{"formula": "TiNbAu(100) surface", "sg": "#129", "case": "8.3 Å film", "xc": "LDA", "electronic DOS in a window of about ±0.2 eV centered on the Fermi energy [states/eV per atom]": 0.980}
{"formula": "CdHgZnSe₃", "sg": "#1", "case": "indium dopant on a mercury site (site 2 of 2), 1 in 4", "xc": "PBEsol", "computed occupied-unoccupied gap [eV]": 0.000}
{"formula": "Hf2TiSe6", "case": "sheet", "xc": "LDA", "valence band maximum below the vacuum level [eV]": 5.63}
{"formula": "Ga₂Ti₂O₇", "sg": "#14", "case": "cadmium dopant on a gallium site, 1 in 8", "xc": "RS-DDH", "remark": "doubtful", "computed largest E_g near the Fermi energy [eV]": 3.086}
{"formula": "HfSn4SSe9", "sg": "Cm", "case": "sheet, 1 layer", "xc": "HSE06+D3", "energy of cleavage [J m⁻²]": 0.22}
{"formula": "Ni₃Si₄", "sg": "#166", "xc": "r²SCAN+rVV10", "computed energy gap [eV]": 0.00}
{"formula": "SrAu₂Ag₂(100) surface", "sg": "#139", "case": "8.3 Å film", "xc": "vdW-DF3-opt2", "E_vac − E_F [eV]": 3.77}
{"formula": "ordered Ta₀.₅Nb₀.₅Ni₄Al", "sg": "#115", "xc": "r2SCAN", "computed energy gap [eV]": 0.00}
{"formula": "CaMgAu₂", "sg": "#123", "xc": "PET-OMAD-S (machine-learned potential)", "lowest q = 0 optical phonon frequency ν_opt (minus sign if imaginary) [cm^-1]": 62.86}
{"formula": "Sr2CoReO6", "sg": "P21/c", "measured": "Sr2CoReO6 (I4/m): volume 12.30 Å³/atom (diffraction)", "xc": "CHGNet 0.3.0 (machine-learned potential)", "remark": "not the ground state", "volume [Å3/atom]": 12.7}
{"formula": "Ta₃MnRu₂(110) surface", "sg": "#123", "case": "4.3 Å film", "xc": "HSE06", "computed energy gap [eV]": 0.00}
{"formula": "Ca₂Ni₃CuSi₂(112̄0) surface", "sg": "#156", "case": "6.0 Å film", "xc": "PBEsol", "electronic DOS in a window of about ±0.2 eV centered on the Fermi energy [states/eV per atom]": 0.619}
{"formula": "Ir₂CuZn", "sg": "#99", "xc": "r2SCAN", "electronic DOS in a window of about ±0.4 eV centered on the Fermi energy [states/eV per atom]": 0.690}
{"formula": "Na₂SVO₄F₃", "sg": "#2", "case": "neutral oxygen vacancy (site 4 of 4), 44-atom cell", "xc": "r2SCAN", "average outward displacement of the defect's nearest neighbors [Å]": -0.177, "maximum atomic displacement in the host lattice [Å]": 0.204}
{"formula": "Sb₂SeS₂", "case": "2D slab", "xc": "PET-OMAD-S (machine-learned potential)", "alloy formation energy referenced to the corresponding Sb₂S₃ and Sb₂Se₃ sheets [meV atom⁻¹]": 3.816}
{"formula": "Eu2O2S", "sg": "P-3m1", "case": "(10-11) surface, 8.9 Å film", "xc": "HSE06", "magnetization M [μ_B/atom]": 2.40}
{"formula": "Ca₂RuGa₃", "sg": "#194", "xc": "PBEsol", "heat of formation [eV atom⁻¹]": -0.49}
{"formula": "Y₂AgSe(001) surface", "sg": "#63", "case": "8.3 Å film", "xc": "r2SCAN", "E_vac − E_F [eV]": 3.23}
{"formula": "SrLaZn₂Si₂(112̄0) surface", "sg": "#164", "case": "10.5 Å film", "xc": "HSE06", "E_vac − E_F [eV]": 3.35}
{"formula": "TaNi₅(100) surface", "sg": "#65", "case": "9.0 Å film", "xc": "PBEsol", "E_vac − E_F [eV]": 4.70}
{"formula": "PbAl2TiO6", "sg": "C2/c", "case": "neutral Ti vacancy, 40-atom cell, from the pure elements", "xc": "r2SCAN", "defect formation enthalpy ΔH_f [eV]": 12.39}
{"formula": "TiWCoPtSi₄", "sg": "#8", "xc": "PET-OMat-S (machine-learned potential)", "volume [Å3/atom]": 14.1}
{"formula": "wolframite-type magnesium molybdate", "case": "palladium dopant on a molybdenum site, 1 in 4", "measured": "MgMoO4 (C2/m): optical gap 4.97 eV (the energy at which the edge's Urbach tails converge, from 100 to 500 K, by optical absorption, on a single crystal)", "xc": "RS-DDH", "computed largest E_g near the Fermi energy [eV]": 2.793, "computed occupied-unoccupied gap [eV]": 2.793, "total magnetization of the cell [Bohr magnetons]": 2, "maximum local spin moment [Bohr magnetons]": 0.793}
{"formula": "Cs₂PbF₆", "sg": "#164", "case": "neutral lead self-interstitial, 27-atom cell", "xc": "r2SCAN", "maximum atomic displacement in the host lattice [Å]": 1.540}
{"formula": "Nb₉SeS₈", "sg": "#160", "case": "far pair", "xc": "HSE06", "electronic DOS in a window of about ±0.4 eV centered on the Fermi energy [states/eV per atom]": 0.517}
{"formula": "RhCu₄Zn₅", "sg": "#123", "xc": "PBEsol", "bulk modulus [GPa]": 147}
{"formula": "Co₄PdNi(010) surface", "sg": "#38", "case": "7.6 Å film", "xc": "PBEsol", "magnetization M [μ_B/atom]": 1.36}
{"formula": "MnCo₂Al(110) surface", "sg": "#225", "case": "4.0 Å film", "xc": "PBEsol", "remark": "doubtful", "magnetization M [μ_B/atom]": 0.93}
{"formula": "BaAs₂P", "sg": "#12", "xc": "SCAN+rVV10", "computed energy gap [eV]": 0.66}
{"formula": "Cd3Hg3S4Te2", "sg": "P3m1", "case": "Bi substituting for Te (site 1 of 2), 1 in 6", "xc": "HSE06", "computed occupied-unoccupied gap [eV]": 0.000}
{"formula": "Cs₂RbInI₄", "sg": "#10", "case": "neutral rubidium antisite on the cesium site (site 2 of 2), 32-atom cell, from the pure elements", "xc": "HSE06", "remark": "doubtful: it includes the strain energy of another functional's geometry", "defect formation enthalpy ΔH_f [eV]": 0.07}
{"formula": "Ca2RhAl3", "sg": "R-3m", "xc": "rev-vdW-DF2", "electronic DOS in a window of about ±0.4 eV centered on the Fermi energy [states/eV per atom]": 0.514}